Calculated properties

Formula & Symmetry & System & Method & Remark & Result & experiment \\
\hline
Ru$_{7}$IrO$_{16}$(114) surface & Immm & - & r2SCAN & - & γ$_{surf}$ 1.63 J/m² & - \\
Ca2Bi2Se5 & P-3m1 & - & HSE06+D3 & - & volume 26.3 Å3/atom & - \\
Mg$_{2}$In$_{4}$Sn$_{2}$As$_{8}$H & Cm & spin polarisation off & r2SCAN & - & volumetric mass density 4.97 g/cm3; cohesive energy per atom 2.90 eV per atom; DOS at E$_{F}$ 0.386 per eV per atom & - \\
LuRu & Pm$\bar{3}$m & - & r2SCAN & - & E$_{f}$ -0.45 eV per atom & - \\
Ca$_{3}$VN$_{3}$ & Cmcm & - & HSE06 & - & theoretical smallest direct gap 1.90 eV & - \\
perovskite europium manganite & - & - & r2SCAN & - & B$_{0}$ 182 GPa & bulk modulus = 170 GPa (orthorhombic perovskite, 300 K, synchrotron powder XRD in diamond anvil cell) \\
Li$_{4}$Ti$_{2}$V$_{3}$O$_{10}$(131) surface & P$\bar{1}$ & - & r2SCAN+U & - & H adsorption energy at an anion site -0.01 eV & - \\
MoPt$_{2}$Si$_{3}$(110) surface & Pmc2$_{1}$ & - & r2SCAN & - & work function φ 4.86 eV & - \\
bcc chromium(110) surface & - & - & BEEF-vdW, on RPBE's structures & - & adsorption energy ΔE_H calculated with the BEEF-vdW functional -0.72 eV; adsorption energy ΔE_N calculated with the BEEF-vdW functional -1.61 eV; hydrogen adsorption energy minus nitrogen adsorption energy with the BEEF-vdW functional 0.89 eV & - \\
UFeGa$_{5}$ & P4/mmm & - & r2SCAN & - & energy cost of the most favourable interchange of two atoms of different species 1.92 eV & - \\
Fe2Pd5 & C2/c & - & r2SCAN & - & B$_{0}$ 174 GPa & - \\
Cs$_{2}$NiAs$_{2}$(010) surface & Cmcm & - & HSE06, as a correction to r2SCAN+rVV10 & - & ionization potential from the HSE06 hybrid functional 2.06 eV; electron affinity χ of the lowest-energy surface calculated with HSE06 0.54 eV & - \\
YCu$_{2}$Te$_{3}$(201) surface & C2/m & - & r2SCAN+rVV10 & - & work function φ 5.17 eV & - \\
CsBa$_{2}$Ta$_{3}$O$_{10}$ & P4/mmm & - & r2SCAN & - & crystal elongation from the Wulff construction 1; flatness of the equilibrium crystal shape 3.46; fractional area of the dominant set of symmetry-equivalent faces on the Wulff polyhedron 64 %; weighted surface energy of the Wulff shape 0.52 J/m²; formation energy E$_{f}$ of 5 nm NPs -3.085 eV per atom; sphericity Ψ of the equilibrium particle shape 0.70 & - \\
In$_{6}$MoO$_{12}$ & R$\bar{3}$ & nickel substituting for indium & the study of a defect in HSE06 (with r2SCAN's lattice and size correction) & - & E$_{C}$ − E$_{D}$ (HSE06) 2.51 eV; HSE06 defect acceptor level above the VBM 1.44 eV; HSE06 ionization energy of the deepest defect level, measured from the nearer band edge 1.44 eV & - \\
SrMo$_{2}$O$_{4}$(AsO$_{4}$)$_{2}$(010) surface & P2$_{1}$/c & - & the study of adsorption in HSE06+D4 (starting from r2SCAN's structures) & - & ΔE$_{ads}$(OH) at the HSE06-D4 level 1.97 eV & - \\
Cu$_{2}$SiTeSe$_{2}$ & Imm2 & - & r2SCAN & - & E$_{f}$ -0.27 eV per atom & - \\
SrBi$_{2}$O$_{6}$ & P$\bar{3}$1m & - & r2SCAN+rVV10 & - & volume 15.8 Å3/atom & volume = 15.77 Å³/atom (diffraction) \\
ZnGa$_{10}$O$_{16}$ & R3m & - & r2SCAN & - & shear elastic modulus 81 GPa; elastic modulus (E) 212 GPa & - \\
Mg$_{3}$ZnO$_{4}$ & Pm$\bar{3}$m & - & r2SCAN, without spin-orbit coupling, over all directions & - & average electron effective mass 0.31 m₀ & - \\
Cu$_{9}$Al$_{27}$SbAs$_{17}$Se$_{18}$(111) surface & Pmm2 & - & r2SCAN & may be polar & γ$_{surf}$ 0.83 J/m² & - \\
LaMoO$_{3}$(121) surface & Pnma & - & PET-MAD, on structures that it relaxed and DFT didn't & on (121), next to La and Mo & MLIP energy of adjacent coadsorbed N$_{2}$ fragments (MLIP-relaxed structures) -2.12 eV & - \\
B2 HfCo & Pm$\bar{3}$m & - & r2SCAN & - & volumetric mass density 12.45 g/cm3; ΔE vs. competing phases -176 meV per atom; cohesive energy per atom 5.99 eV per atom; DOS at E$_{F}$ 0.38 per eV per atom & - \\
strontium monosilicide & Immm & - & r2SCAN+rVV10 & the magnetic order is undecided & net magnetic moment μ 0.04 μB per atom & - \\
NaFeF3 & Cmcm & - & r2SCAN+U & - & volumetric mass density 3.85 g/cm3; ΔE vs. competing phases 5 meV per atom & - \\
geikielite (magnesium titanate) & R$\bar{3}$ & - & r2SCAN & - & ε$_{static}$ (point-charge screening) 17.3 & - \\
PrCd$_{2}$Sn & P4/mmm & - & r2SCAN+rVV10 & - & E$_{f}$ -0.51 eV per atom & - \\
LiGeTe$_{2}$ & P$\bar{1}$ & start: r²SCAN & G0W0@r2SCAN & - & minimum direct gap from r²SCAN-based G₀W₀ 1.58 eV; difference between the direct and fundamental band gaps (G0W0 from r2SCAN) 0.29 eV & - \\
Ru$_{5}$Pt & Cmmm & - & r2SCAN & - & volumetric mass density 14.05 g/cm3; ΔE vs. competing phases 71 meV per atom; cohesive energy per atom 6.13 eV per atom; DOS at E$_{F}$ 0.92 per eV per atom & - \\
DyPdAl & Pnma & - & r2SCAN & - & E$_{f}$ -0.94 eV per atom & - \\
Ca$_{3}$FeAlHf$_{2}$SiO$_{12}$ & I$\bar{4}$2d & - & r2SCAN+U & - & B$_{0}$ 136 GPa & - \\
ScBC & P6$_{3}$/mmc & - & r2SCAN & - & volume 9.0 Å3/atom & - \\